crystal; space group; case; measured; theory; remark; magnetization M [Bohr magnetons per atom]
MgVO3; Cmcm, orthorhombic; +2.4% biaxial (100) strain at constant perpendicular cell length; -; CAM-B3LYP; -; 0.20
strontium iron niobate; C2/m, monoclinic; -; -; PBEsol; not the ground state; 0.49
VSn2PtSe8; P3m1, trigonal; uniaxial strain ε = +0.8% along [0001]; -; HSE06; -; 0.09
Y2Mn3CoSi4; P-4m2, tetragonal; -; -; PBEsol+SOC; -; 0.48
MnPd11; Immm, orthorhombic; -; -; PBEsol; not the ground state; 0.42
HfMn2Al5; I4/mmm, tetragonal; -; -; LDA; -; 0.00
Co4Ni3Cu; P2/m, monoclinic; uniaxial strain ε = -2% along [010]; -; PBEsol; -; 1.04
CrPd2Ag; P4/mmm, tetragonal; under 16 GPa; -; AM05; -; 0.82
NbIrCo6; P4/mmm, tetragonal; -; -; PBEsol; -; 0.56
CrIBr2; C2, monoclinic; in the ferromagnetic phase; -; optB88-vdW+U; -; 0.75
BaCaRuInO6; F-43m, cubic; -; -; MVS; not the ground state; 0.30
Mn3Ge; Pm-3m, cubic; uniaxial strain ε = -1.5% along [001]; unstrained Mn3Ge (D0_22, I4/mmm): saturation moment per atom 0.23 μB (298 K, composition Mn3.4Ge); LDA; -; 1.18
TaPt4Ni4; I4/mmm, tetragonal; -; -; WC; -; 0.10
Hf2Ti2Mn3Ir; Pmmm, orthorhombic; +1.6% biaxial (100) strain at constant perpendicular cell length; -; PBEsol; -; 0.15
copper(II) metavanadate; P-1, triclinic; uniaxial strain ε = -2% along [001]; -; PBEsol; -; 0.11
Fe5CoRh2; I4/mmm; -2.25% biaxial strain in the (001) plane, other dimensions held; -; rMS-RPBEl; -; 2.27
Ti2NbVO8; P2/m, monoclinic; -; -; rMS-RPBEl; -; 0.16
FePd4Ni4; I4/mmm, tetragonal; -1.5% (110) biaxial strain; -; PBEsol; -; 0.77
AgNi3Cu2; P-3m1, trigonal; cell parameters taken from CoNi3Cu2; -; PBEsol; -; 0.08
Mn3AlB4; Pmmm, orthorhombic; -; -; OFR2; -; 0.29
Nb2CoIrNi8; P-4m2; +0.8% uniaxial strain along [100]; -; PBEsol; -; 0.24
MnFe2CoNi; Fmm2; -; -; HSE06; -; 2.35
Mn2CoIn; F-43m, cubic; +1.2% (001) biaxial strain; unstrained Mn2CoIn (F-43m): saturation moment per atom 0.475 μB (polycrystal, 5 K, SQUID); PBEsol; doubtful; 0.47
cubic perovskite strontium ferrate(IV); -; -; saturation moment per atom 0.7 μB (in a saturating field, 4 K, pulsed-field magnetization along [111]); r2SCAN; -; 0.79